Calculated properties

crystal	symmetry	system	functional	remark	result	observed
Tb5S7	C2/m, no. 12	(20-3) surface plane	r²SCAN+rVV10	-	work function φ 3.93 eV	-
Mo2SbAs3O12	Pm	-	r²SCAN	-	cell volume per atom 14.0 Å^3/atom	-
GaZnAg2	Imm2, no. 44	-	r²SCAN	-	cell volume per atom 16.2 Å^3/atom	-
TaTiLuO6	P2_1/c, no. 14	temperature: 300, mass of: Ti, mass: 181.0	Boltzmann equation in r²SCAN, with Ti's mass set to 181	-	r2SCAN Boltzmann-transport lattice thermal conductivity κ_lat at 300 K, averaged over x, y and z, with the mass of one element artificially changed 3.73 W m-1 K-1; r2SCAN Boltzmann-transport lattice thermal conductivity κ_l along the best-conducting direction at 300 K after mass substitution on one element 4.92 W m-1 K-1; κ_lat along the lowest-conductivity axis (T = 300 K, BTE, r²SCAN, mass of one atomic species changed) 2.61 W m-1 K-1; ratio of κ_ph along the most conductive direction to that along the least conductive at 300 K with one element assigned a different mass (Boltzmann transport, r²SCAN meta-GGA) 1.88; κ_lat (avg., isotopically pure, 300 K, r2SCAN-BTE, mass of one element modified) 3.74 W m-1 K-1; mean phonon Γ/ω at 300 K (r2SCAN BTE, atomic mass of one species altered) 2.06 %	-
Sn2Ca3N2	P2_1/m, no. 11	-	HSE	-	cell volume per atom 21.5 Å^3/atom	-
AgZn3GaS5	P1	-	HSE	-	min[E_CB2(k) − E_CB1(k)] for k near the CBM (HSE06, up to 5 eV) 0.97 eV	-
scandium oxysulfide (Sc2O2S)	P6_3/mmc, no. 194	-	DD-r²SCANH	-	DD-r²SCANH direct–fundamental gap difference E_g,dir − E_g 0.64 eV	-
MnBaS2	Pnma, no. 62	-	r²SCAN	-	bulk modulus 48 GPa	-
Rh3HoSi7	R-3c, no. 167	-	r²SCAN+rVV10	4f moments left out	net magnetic moment μ 0.00 μB/atom	-
BeAs2	I4122	-	r²SCAN, without spin-orbit coupling, over all directions	-	m_e* 0.33 m0	-
Pd5Ca4P5	Cmcm, no. 63	-	r²SCAN+rVV10, with independent particles	-	thin-film extinction coefficient (k) at λ = 365 nm 1.75; film refractive index at 365 nm 2.24	-
boron subarsenide (B6As)	R-3m, no. 166	-	a photodiode's simulation (drift-diffusion, with HSE06's gap and carriers and r²SCAN+rVV10's spectrum)	for evenly absorbed light, since the calculation absorbs none	photodiode 3 dB bandwidth 89.06 GHz; photocurrent density at saturation 55684.9 A/cm²	-
CsSm2CuS4	Cmcm	-	HSE	4f levels left out	calculated E_g 1.84 eV	-
CaNiSn3	Cmmm	-	r²SCAN	-	E_form -0.41 eV atom⁻¹	-
zirconium germanate (ZrGeO4)	I4_1/amd, no. 141	-	r²SCAN	-	bulk modulus 212 GPa	ZrGeO4 (I41/a): bulk modulus = 238 GPa (high-pressure angle-dispersive powder X-ray diffraction)
ZrCa2F8	P-42_1c, no. 114	-	r²SCAN	-	shear modulus of elasticity 30 GPa; elastic modulus 77 GPa	-
HfSc4N5	Immm, no. 71	(105) surface plane	r²SCAN	-	surface energy γ 1.47 J m-2	-
half-Heusler SnAuSc	-	-	r²SCAN	-	E_form -0.85 eV atom⁻¹	-
PtY2Si	Amm2, no. 38	-	r²SCAN	-	ρ 7.46 g/cm³; signed distance to the hull of all other phases (positive above) 5 meV/atom; E_coh per atom 5.77 eV atom⁻¹; DOS at the Fermi level 0.54 per eV per atom	-
TaZr3C4	Pm-3m, no. 221	-	anisotropic Eliashberg theory in r²SCAN	-	anisotropic Migdal–Eliashberg critical temperature T_c calculated with r²SCAN 1.6 K	-
TiK2TeS2	Cmcm, no. 63	-	r²SCAN+rVV10	-	bulk modulus 27 GPa	-
La3SbTe3	P21/m	-	r²SCAN+rVV10	-	cell volume per atom 38.8 Å^3/atom	-
Sc3BiTe2	R-3m, no. 166	-	r²SCAN	-	net magnetic moment μ 0.00 μB/atom	-
NbLa2KO6	C2/m, no. 12	-	HSE	-	E_form -3.13 eV atom⁻¹	-
BiSb3O9	P2_1/m, no. 11	-	HSE	-	cell volume per atom 12.7 Å^3/atom	-
PdSeS	P212121	-	strained cells' levels (r²SCAN, without spin-orbit coupling)	-	CBM deformation potential E_def 2.5 eV	-
wurtzite magnesium telluride	P6_3mc, no. 186	-	HSEsol, of the electrons alone, at long wavelengths	-	n_max − n_min 0.023; real part of the refractive index 2.244	-
Ga6Fe6Ti	Immm, no. 71	-	r²SCAN	-	shear modulus of elasticity 76 GPa; elastic modulus 190 GPa	-
Ba3FeMoO7	I4mm	-	Meep, on r²SCAN+U with the gap of HSE06	-	extinction ratio of the wire-grid polariser at a wavelength of 248 nm 16.9 dB; wire-grid transmittance T at λ = 248 nm 52 %	-
CdAsP	C2, no. 5	-	r²SCAN+rVV10	-	lattice thermal conductivity along the a axis at 300 K from the Boltzmann transport equation with r2SCAN 5.38 W m-1 K-1; lattice contribution to the thermal conductivity along b at 300 K (Boltzmann transport, r2SCAN meta-GGA) 3.34 W m-1 K-1; c-axis κ_lat at 300 K from first-principles Boltzmann transport (r²SCAN) 3.81 W m-1 K-1; κ-weighted median phonon MFP (r2SCAN, BTE, 300 K) 71.4 nm; average lattice thermal conductivity κ_L at 300 K without isotope scattering (Boltzmann transport equation, r2SCAN) 4.05 W m-1 K-1; proportion of heat-carrying phonon scattering due to four-phonon interactions in an r2SCAN BTE calculation at 300 K 9.0 %	-
niobium monoxide (NbO)	Pm-3m, no. 221	-	linear response in r²SCAN	-	λ_e-ph 0.52	-
AlAgSeS	Cc, no. 9	-	perturbation theory (r²SCAN)	-	electronic dielectric constant supplied to AMSET 5.7	-